First-principles data

GaAl4As5 (space group P21) was studied in r2SCAN+rVV10, where its mass per unit volume equals 4.04 g/cm³, its energy relative to competing phases equals 10 meV atom⁻¹ and its cohesive energy equals 3.90 eV atom⁻¹.
Ra2BaPoO6 (space group Fm-3m) was studied in hybrid DFT (HSE06), where its calculated electronic band gap equals 3.78 eV.
Within hybrid DFT (HSE06), KSr2Ta3O10 (space group P4/mmm) is found to have an E_f of -3.00 eV atom⁻¹.
Within r2SCAN+U+rVV10, Mn2VCl6 (space group P-31m) is found to have a total magnetic moment per atom of 0.78 μ_B/atom.
Within DD-r2SCANH with spin-orbit coupling, Cu3PSeS3 (space group Pmn21) is found to have a DD-r2SCANH minimum direct gap minus fundamental gap of 0.13 eV.
Within r2SCAN+rVV10, Bi3O3(OH)S (space group Cmc21) (species: O2) is found to have an energy release (−ΔE) on reactive uptake of O2 of 4.22 eV per molecule and an O2 uptake by weight in the first reaction step of 1.0 %.
dilithium cuprate (space group C2/c) was studied in DFT (r2SCAN), where its mass per unit volume equals 4.19 g/cm³, its energy relative to competing phases equals 111 meV atom⁻¹ and its cohesive energy equals 3.99 eV atom⁻¹. Experiment gives Li2CuO2 (Immm) a density of 3.68 g/cm³ (single crystal, X-ray diffraction).
Within an optimally tuned hybrid (PBE-based), RbK3S2 (space group Pn-3m) is found to have a SR exact-exchange weight from optimal tuning of 40.6 % and a spread of the Wannier function used for tuning of 2.48 Å².
Within DFT (r2SCAN), potassium tetrathioarsenate (space group I-43m) is found to have a mass per unit volume of 2.36 g/cm³.
Within DFT (PBE), LiZrIrSn (space group F-43m) is found to have an E_f of -0.77 eV atom⁻¹.
Within DFT (PBE), alpha-lead difluoride (space group Pnma) is found to have a calculated electronic band gap of 4.41 eV. Measurements on PbF2 (Fm-3m) find a band gap of 5.84 eV (298 K, reflectance).
Within DFT (r2SCAN), Pt2NiGe (space group Fmmm) is found to have an E_f of -0.32 eV atom⁻¹.
Na2Li2B2O5 (space group Cmcm) was studied in DFT (r2SCAN), where its E_f equals -2.39 eV atom⁻¹.
Within r2SCAN+rVV10, AgBi2O2I3 (space group P4/nmm) is found to have a volume per atom of 25.9 A^3/atom.
Within r2SCAN+rVV10, K2Cu2TiS4 (space group C222) is found to have an E_f of -1.24 eV atom⁻¹.
Within DFT (r2SCAN), Rb2Au6Pb (space group P-3m1) is found to have a bulk modulus K of 52 GPa.